Simulation summary

Q: What does r²SCAN give for rutile SnO2 (P42/mnm) (ε_[110] = -1.5%, uniaxial)?
A: The lowest zone-center optical phonon frequency (negative if imaginary) is 108.8 cm^-1, the κl,avg (300 K) is 45.29 W m-1 K-1, the lattice thermal conductivity perpendicular to the c axis at 300 K is 39.16 W m-1 K-1, the κL,c(300 K) is 57.55 W m-1 K-1 and the κl,avg (300 K, no isotope scattering) is 47.83 W m-1 K-1.
When unstrained SnO2 (P42/mnm) is measured, the thermal conductivity is 0.311 W/(cm K) (ceramic, 315 K, 98 wt% SnO2, bulk density 6.5 g/cm3) and the thermal conductivity is 98 W/(m K) (along c, 300 K). When unstrained SnO2 (rutile, P42/mnm) is measured, the thermal conductivity is 55 W/(m K) (in the basal plane).